We ran r2SCAN+SOC on Cs2S3 (space group Cmc21) (remark: The undoped crystal's own electrons and holes change the coefficient by 10 μV/K or more up to 10¹⁸ per cm³ at 900 K, and the second set's often at heavier doping and lower temperature too. Those values hang on the gap, and on giving electrons and holes the same relaxation time. r2SCAN usually makes a gap too narrow. HSE06 gives these bands a gap of 2.41 eV; The holes are so heavy that they may hop rather than move in bands, which the calculation assumes) and found that its undoped Seebeck coefficient (a, 900 K) is -961 μV/K, its undoped Seebeck coefficient (b, 900 K) is -782 μV/K and its undoped Seebeck coefficient (c, 900 K) is -854 μV/K.
We ran r2SCAN on Ba$_{2}$PrNbO$_{6}$ (space group #148) and found that its volume is 16 Å³/atom. Experimentally, Ba2PrNbO6 (P21/c) has a volume of 15.77 Å³/atom (diffraction).
We ran r2SCAN+U on 2H-AgCoO2 (space group P63/mmc) and found that its electron Frohlich coupling is 0.359, its electron polaron binding is 18 meV, its electron polaron mass is 0.73 m_e, its hole Frohlich coupling is 0.879, its hole polaron binding is 45 meV and its hole polaron mass is 3.8 m_e.
We ran r2SCAN+SOC on mobile electrons in BeSiAsP (space group #9) and found that its Seebeck coefficient at 900 K (doping 1e+18 per cm³) is -645 μV/K, its Seebeck coefficient at 900 K (doping 1e+19 per cm³) is -449 μV/K, its Seebeck coefficient at 900 K (doping 1e+20 per cm³) is -256 μV/K and its Seebeck coefficient at 900 K (doping 1e+21 per cm³) is -103 μV/K.
When free holes in ZnCo$_{2}$Se$_{4}$ (space group #227) is calculated with r2SCAN+SOC (remark: The undoped crystal's own electrons and holes change the coefficient by 10 μV/K or more up to 10¹⁸ per cm³ at 300 K, up to 10²⁰ at 600 K and up to 10²⁰ at 900 K, and the second set's often at heavier doping and lower temperature too. Those values, of which some even have their sign reversed, hang on the gap, and on giving electrons and holes the same relaxation time. r2SCAN usually makes a gap too narrow. HSE06 gives these bands a gap of 0.91 eV), the Seebeck coefficient at 600 K (doping 1e+18 per cm³) is -142 μV/K, the Seebeck coefficient at 600 K (doping 1e+19 per cm³) is 22 μV/K, the Seebeck coefficient at 600 K (doping 1e+20 per cm³) is 267 μV/K and the Seebeck coefficient at 600 K (doping 1e+21 per cm³) is 106 μV/K.
We ran HSE06+SOC on electrons in Mg3Si9B36C (space group R3m) and found that its Seebeck coefficient at 300 K (doping 1e+18 per cm³) is -483 μV/K, its Seebeck coefficient at 300 K (doping 1e+19 per cm³) is -288 μV/K, its Seebeck coefficient at 300 K (doping 1e+20 per cm³) is -116 μV/K and its Seebeck coefficient at 300 K (doping 1e+21 per cm³) is -29 μV/K.
When Ag$_{2}$CuAsS$_{4}$ (space group #82) is calculated with HSE06+SOC, the undoped Seebeck coefficient with scattering by density of states (900 K) is -713 μV/K.
We ran r2SCAN on AlGeP (space group #156) (for T = 300 K) and found that its lattice thermal conductivity is 47 W/(m K), its isotopically pure lattice thermal conductivity is 51 W/(m K), its lattice thermal conductivity in 100 nm grains is 18 W/(m K), its lattice thermal diffusivity is 28 mm²/s, its isochoric heat capacity is 1.66 MJ/(m³ K) and its heat capacity weighted anharmonic linewidth percent of frequency is 0.34.
When SrMgH$_{4}$ (space group #36) is calculated with r2SCAN (remark: signs depend on the cell's orientation), the piezoelectric stress coefficient (e15) is -0.08 C/m², the piezoelectric stress coefficient (e24) is 0.18 C/m², the piezoelectric stress coefficient (e31) is 0.24 C/m², the piezoelectric stress coefficient (e32) is -0.02 C/m² and the piezoelectric stress coefficient (e33) is -0.74 C/m².
When mobile electrons in CuGaSnSe$_{4}$ (space group #82) is calculated with r2SCAN+SOC (remark: The undoped crystal's own electrons and holes change the coefficient by 10 μV/K or more up to 10¹⁸ per cm³ at 900 K, and the second set's often at heavier doping and lower temperature too. Those values hang on the gap, and on giving electrons and holes the same relaxation time. r2SCAN usually makes a gap too narrow. HSE06 gives these bands a gap of 1.31 eV), the Seebeck coefficient at 600 K (doping 1e+18 per cm³) is -356 μV/K, the Seebeck coefficient at 600 K (doping 1e+19 per cm³) is -185 μV/K and the Seebeck coefficient at 600 K (doping 1e+20 per cm³) is -116 μV/K.
When BaIn$_{2}$Se$_{2}$S$_{2}$ (space group #66) (for T = 600 K) is calculated with r2SCAN+rVV10, the frequency below which heat is carried (50%) is 29 cm-1 and the frequency below which heat is carried (90%) is 87 cm-1.
When Ba2HfO2S2 (space group I4/mmm) (at 300 K) is calculated with r2SCAN, the lattice thermal conductivity (a) is 4.1 W/(m K), the lattice thermal conductivity (b) is 4.1 W/(m K) and the lattice thermal conductivity (c) is 1.2 W/(m K).
When Bi$_{3}$NbO$_{7}$ (space group #20) is calculated with r2SCAN (remark: has imaginary modes; without LO-TO splitting), the highest zone-center phonon is 824 cm-1.
We ran r2SCAN on Gd$_{2}$MoO$_{6}$ (space group #15) and found that its mean linear thermal expansion at 300 K is 9.9 ppm/K, its mean linear thermal expansion from 300 to 1000 K is 10.9 ppm/K, its fully quasi harmonic thermal expansion at 300 K is 10.5 ppm/K, its mean Gruneisen parameter at 300 K is 1.40, its thermal pressure at 300 K is 3.4 MPa/K and its zero point swelling is 0.61 % of volume.
When SrZnSnSe$_{4}$ (space group #40) is calculated with r2SCAN+rVV10 and r2SCAN, the elastic constant (C44) is 26.0 GPa, the elastic constant (C55) is 16.5 GPa and the elastic constant (C66) is 13.6 GPa.
We ran r2SCAN+SOC on holes in SrLaScO4 (space group Cmc21) and found that its Seebeck coefficient at 600 K (doping 1e+18 per cm³) is 740 μV/K, its Seebeck coefficient at 600 K (doping 1e+19 per cm³) is 541 μV/K, its Seebeck coefficient at 600 K (doping 1e+20 per cm³) is 346 μV/K and its Seebeck coefficient at 600 K (doping 1e+21 per cm³) is 172 μV/K.